Computed values

According to PBE+SOC, AlGaO3 [R32, No. 155] ((10-10) in-plane biaxial strain of -1.2%) has a volume of 9.3 Å³/atom.
At the DFT-PBE level, MgHg2Zn5Te8 [P3m1] (remark: doubtful) shows a lattice constant c of 29.47 Å.
At the DFT (LDA) level, B2NSb [P-6m2, No. 187] (remark: without LO-TO splitting) shows a top optical phonon of 1074 cm-1.
According to SevenNet-l3i5 (machine-learned potential), ZnHgS2 [P3m1, No. 156] has a lowest optical phonon at the zone centre (negative if imaginary) of 43.06 cm⁻¹.
According to PET-OMat-S (machine-learned potential), Ru6NbTa [P4/mmm, No. 123] ((100) in-plane biaxial strain of +0.75%) has an energy relative to the unstrained cell of 1.562 meV/atom and a mean in-plane stress, positive in tension of 2.227 GPa.
At the MACE-MPA-0 (machine-learned potential) level, Al2NiCo [P3m1, No. 156] shows a lowest optical phonon at the zone centre (negative if imaginary) of 38.83 cm⁻¹.
According to PET-OMAD-S (machine-learned potential), HgPbS2 [R-3m, No. 166] has a lowest optical phonon at the zone centre (negative if imaginary) of 56.81 cm⁻¹.
According to DFT-PBEsol, WTaZrSi6 [P2, No. 3] has a lattice constant a of 4.764 Å, a lattice constant b of 6.583 Å, a lattice constant c of 4.784 Å, a density of 7.930 g/cm³, a mean distance to the nearest neighbour of 2.557 Å and a β of the conventional cell of 119.4 °.
At the DFT-PBE level, Ga2PbO4 [Cc, No. 9] ((001) in-plane biaxial strain of -1.5%) shows a longest distance from Pb to its first shell of neighbours of 2.431 Å and a strain normal to the (001) plane of 1.010 %.
At the PET-MAD-S 1.6 (machine-learned potential) level, Bi2Pt [P-3m1, No. 164] (initial space group P-3m1) shows a volume of 27.4 Å³/atom. In the lab, Bi2Pt (Pa-3) shows a volume of 25.09 Å³/atom (diffraction).
According to DFT-PBEsol, Ge2SnN4 [Pm, No. 6] has a volume of 13.6 Å³/atom.
At the DFT-PBE level, GeTiCSn [P3m1, No. 156] shows a density of states within about 0.2 eV of the Fermi level of 0.682 states/eV per atom and a mean Fermi velocity of 2.744 10⁵ m/s.
According to Stillinger-Weber (force field), CdZnSeTe [P3m1, No. 156] ((11-20) in-plane biaxial strain of -1%) has an energy relative to the unstrained cell of 1.731 meV/atom and a mean in-plane stress, positive in tension of -0.997 GPa.
At the GFN1-xTB (tight binding) level, SiGe [P6_3mc, No. 186] (remark: without LO-TO splitting) shows a top optical phonon of 438 cm-1. In the lab, Si0.5Ge0.5 (diamond-type random alloy, Fd-3m) shows a highest zone-centre phonon of 490 cm⁻¹ (film, 300 K, Raman scattering).
At the DFT-PBEsol level, TaYO4 [P2_1, No. 4] (+1.12% shear, axes [001] and [010]) shows a mean electron mass of 1.39 m_e.
According to HSE06@PBE, LaNaCs2Cl6 [P4/mmm, No. 123] (at p = 8 GPa) has a calculated band gap of 5.26 eV.
At the WC level, PbTe [Cmcm, No. 63] shows a volume of 33.8 Å³/atom. Experiment gives PbTe (Fm-3m) a volume of 33.73 Å³/atom (diffraction).
According to MS2, PtSi [F-43m] has a density of states within about 0.2 eV of the Fermi level of 0.407 states/eV per atom and a mean Fermi velocity of 9.610 10⁵ m/s.
At the HSE06@PBE level, ZrSiC2 [R3m, No. 160] ((0001) in-plane biaxial strain of +2.4%) shows a calculated smallest direct gap of 1.926 eV.
According to PET-OMAD-S (machine-learned potential), In2PSb [P-4m2, No. 115] has a shear modulus (Hill average) of 19.02 GPa, a Young's modulus (Hill average) of 51.66 GPa, an elastic constant C11 of 81.00 GPa, an elastic constant C12 of 60.63 GPa, an elastic constant C13 of 45.40 GPa and an elastic constant C33 of 82.40 GPa.
According to DFT-PBE, NiFeMn [I4mm, No. 107] (uniaxial [001] strain of +0.75%) (remark: not the ground state) has a density of states within about 0.2 eV of the Fermi level of 1.377 states/eV per atom, a mean Fermi velocity of 2.261 10⁵ m/s, a spin polarisation near the Fermi level of 48.00 %, a largest spin moment on one atom of 2.252 μB, an energy relative to the unstrained cell of 0.401 meV/atom and a uniaxial stress, positive in tension of 1.639 GPa.
According to DFT-PBEsol, InBNSb [R3m] has an elastic constant C33 of 214.0 GPa and an elastic constant C44 of 32.08 GPa.
According to DFT-PBE, Sr2CoWS6 [Fm-3m] has a density of states within about 0.2 eV of the Fermi level of 0.475 states/eV per atom, a spin polarisation near the Fermi level of -8.68 % and a largest spin moment on one atom of 1.194 μB.
At the DFT-PBE level, Sn2Cu3Ni3 [Pmm2, No. 25] (+4.5% shear, axes [010] and [001]) shows a mean distance to the nearest neighbour of 2.591 Å, a shortest distance from Cu to its first shell of neighbours of 2.501 Å and a longest distance from Cu to its first shell of neighbours of 2.984 Å.